The (110) facet of chalcopyrite As2BeSi (space group I-42d, #122) (3.8 Å thin film) was studied in WC, where its electron affinity χ equals 4.4 eV. Within PBE, the (001) facet of GeO4Sn (space group P2_1/c, #14) (5.1 Å thin film) is found to have an electron affinity χ of 6.2 eV. Within LAK, a sheet of 1T-hafnium(IV) selenide (2 monolayers) is found to have an electron affinity χ of 4.9 eV. Within PBE, the (11-20) facet of C2GeSi2Sn (space group P3m1, #156) (3.5 Å thin film) is found to have an electron affinity χ of 4.0 eV. Within revPBE+D3(BJ), a sheet of BiSb3Te6 (space group Cm) (1 layer) is found to have an electron affinity χ of 4.1 eV. A sheet of alpha-germanium(II) selenide (2 monolayers) was studied in LDA, where its electron affinity χ equals 3.9 eV. In experiments on GeSe (Pnma), the electron affinity is 4.27 eV (ionisation energy less the band gap). Within PBEsol, the (10-10) facet of InN3Sc2 (space group P-3m1, #164) (8.5 Å thin film) is found to have an electron affinity χ of 3.5 eV. The (11-20) facet of delafossite AlAuO2 (space group R-3m, #166) (7.2 Å thin film) was studied in PBE, where its electron affinity χ equals 3.8 eV.